Calculated properties

According to DFT-PBEsol, SnPbSi₂CGe₃ [Pm] has a formation energy from the elements of 0.4 eV/atom.
According to vdW-DF-cx, the neutral point defect Pt_Se in SnPtS₂Se₂ [P2/m] (supercell size: 24 atoms, reference: pure elements) (remark: doubtful: it includes the strain energy of another functional's geometry) has a formation energy E_f of 1.6 eV.
At the DFT-PBE level, a (110) slab of germanium (H-terminated 6.1 Å slab) shows an ionization energy of 4.6 eV.
In experiments on Mg0.5Zn0.5O (alloy), the band gap is 4.5 eV (film). According to PBEsol0, N substituting for O (next to 3 Mg and 1 Zn) in MgZnO2 [P3m1] (1 in 16) has a calculated largest Eg near the Fermi energy of 2.045 eV, a calculated electronic gap between occupied and empty levels of 0.000 eV, a net spin magnetic moment per cell of 1 Bohr magnetons and a largest atomic spin magnetic moment of 0.566 Bohr magnetons.
According to LAK, the point defect N_C in niobium indium carbide MAX phase (1-in-8 replacement) (remark: doubtful: it includes the strain energy of another functional's geometry) has a substitutional energy of -0.5 eV.
According to DFT-PBEsol, the (11-20) surface of CoRu [R-3m] (5.2 Å film) has a DOS within ~0.2 eV of EF of 1.512 states/eV per atom, an electron spin polarization in an energy window around EF of -4.12 % and a largest atomic spin magnetic moment of 1.517 Bohr magnetons.
At the DFT (LDA) level, luzonite-type InGa₃P₄ [P4̄3m] shows a highest Gamma-point phonon wavenumber of the calculated cell of 363.9 cm-1 and a mixing energy relative to InP and GaP in the F4̄3m structure of 16.28 meV/atom.
Experiment gives TaMoN (P4/nmm) a volume of 12.34 Å³/atom (diffraction). At the DFT-PBE level, TaMoN [P4/nmm] shows a volume per atom of 13 Å3/atom.
At the DFT-PBE level, a (112̄0) slab of InGaAl₂P₄ [P3m1] (9.8 Å thick layer) shows an ionization energy of 5.4 eV.
Experiment gives InTe (I4/mcm) a formation enthalpy of -71.2 kJ/mol (298.15 K, direct synthesis in a calorimetric bomb). At the DFT-PBEsol level, InTe [I4/mcm] shows a formation energy from the elements of -0.3 eV/atom.
According to DFT-PBE, a (010) slab of CsRb [P2₁/m] (16.8 Å thick layer) (remark: doubtful: the k-mesh, or the interpolation on it, may be too coarse) has a DOS within ~0.2 eV of EF of 0.786 states/eV per atom.
According to DFT (LDA), Ni₃InBi [P6̄m2] has a DOS within ~0.4 eV of EF of 0.716 states/eV per atom.
When HfO2 (P21/c) is measured, the formation enthalpy is -1117.6 kJ/mol (monoclinic, 298 K, combustion calorimetry). At the RPBE level, monoclinic HfO2 [P21/c] (remark: doubtful: it includes the strain energy of another functional's geometry) shows a formation energy from the elements of -3.3 eV/atom.
Measurements on ZnO (F-43m) find a band gap of 3.27 eV (zinc blende). At the HSE06@PBE level, zinc(II) oxide [F4̄3m] shows a calculated largest Eg near the Fermi energy of 2.356 eV and a calculated electronic gap between occupied and empty levels of 2.356 eV.
According to DFT-PBEsol, a neutral Fe interstitial in Li2Fe2PAs [P4mm] (24-atom cell) has a DOS within ~0.4 eV of EF of 0.588 states/eV per atom, an electron spin polarization in an energy window around EF of -25.05 %, a net spin magnetic moment per cell of 4.12 Bohr magnetons and a largest atomic spin magnetic moment of 2.545 Bohr magnetons.
According to DFT-PBE, Lu substituting for Zr in CaZrO3 [P3m1] (under +2% of biaxial strain in the (0001) plane (on the ordered crystal's own axes), 1 in 6) has a net spin magnetic moment per cell of 0.999 Bohr magnetons and a largest atomic spin magnetic moment of 0.106 Bohr magnetons.
According to DFT-PBE, MgZnAl4S8 [F-43m] has a volume per atom of 19 Å3/atom.
At the revPBE level, a (010) slab of Ga₂AlAsSb₂ [Imm2] (8.5 Å thick layer) shows an ionization energy of 4.5 eV.
According to DFT-PBE, Sb substituting for Ge in Pd2GeSi [P4mm] (1 in 8) has a DOS within ~0.4 eV of EF of 0.292 states/eV per atom.
According to DFT-PBEsol, LiCa2Mg2B3N6 [Fmmm] (remark: doubtful: the cell and its end members may not have kept one structure) has a mixing energy relative to LiCa₄B₃N₆ and LiMg₄B₃N₆ in the Im3̄m structure of -16.00 meV/atom.
When Sb2Se3 (orthorhombic, Pbnm setting, Pnma) is measured, the ionisation energy is 5.13 eV ((100) face, XPS valence band edge and secondary electron cut-off). According to r2SCAN+D4, a 2D slab of antimony triselenide [Pnma] (layer count 1) has an ionization energy of 5.3 eV.
As measured, CrBr3 (R-3) has a = 6.302, c = 18.332 Å (rhombohedral BiI3 type, 300 K, hexagonal setting, powder diffraction) and a density of 4.68 g/cm³. At the rev-vdW-DF2 level, chromium(III) bromide [R3̄] shows a unit cell dimension a of 6.322 angstrom, a lattice parameter c of 18.22 angstrom, a density of 4.610 g/cm3, an average nearest-neighbour interatomic distance of 2.503 angstrom and a mean interlayer spacing ⟨d⟩ of 6.073 angstrom.
At the SevenNet-l3i5 (machine-learned potential) level, ScZnInO₄ [R3m] shows a volume per atom of 13 Å3/atom.
At the PBE+D3(BJ) level, a 2D slab of WSSe [Cm] (thickness of 3 layers) shows an average nearest-neighbour interatomic distance of 2.448 angstrom, a vertical distance between the top and bottom atoms of 15.95 angstrom and a mean interlayer spacing ⟨d⟩ of 6.274 angstrom.
According to DFT-PBEsol, a (112̄0) slab of InY₂AlN₄ [P3m1] (7.2 Å thick layer) has an average nearest-neighbour interatomic distance of 2.027 angstrom, a distance between the top and bottom atomic planes of the slab of 5.690 angstrom and a min. internuclear distance of 1.806 angstrom.
According to r2SCAN+D3(BJ), CdPb3O4 [P4mm] has a calculated E_gap of 1.7 eV.
At the DFT (LDA) level, CdHg₃Se₄ [P4̄3m] shows a formation energy from the elements of -0.3 eV/atom.
At the DFT-HSE06 level, Rb₂AgInBr₆ [Fm3̄m] shows a calculated E_gap of 1.2 eV.
At the DFT-PBE level, a (100) slab of TiFe₃Co₂ [Cmmm] (4.0 Å thick layer) (remark: doubtful) shows a total magnetic moment per atom of 1.7 μB/atom.
According to PET-OMAD-S (machine-learned potential), a (112̄0) slab of PdPtTe₂ [R3m] (4.0 Å thick layer) has a γ_surf of 0.6 J m-2.
According to DFT-PBE, Cd substituting for In (next to 3 P and 1 Sb) in In4Al4P4Sb3As [R3m] (1 in 8) has a unit cell dimension a of 8.491 angstrom, a lattice parameter c of 20.90 angstrom, a mean dopant-site bond length (CN = 4) of 2.633 angstrom and a relative change in volume per atom of -0.188 %.
According to DFT-PBE, SnGeO₄ [I4₁/a] has a unit cell dimension a of 4.866 angstrom, a lattice parameter c of 10.96 angstrom, a density of 6.533 g/cm3, an average nearest-neighbour interatomic distance of 1.853 angstrom and a mean Ge–neighbor distance (4 nearest neighbors) of 1.803 angstrom.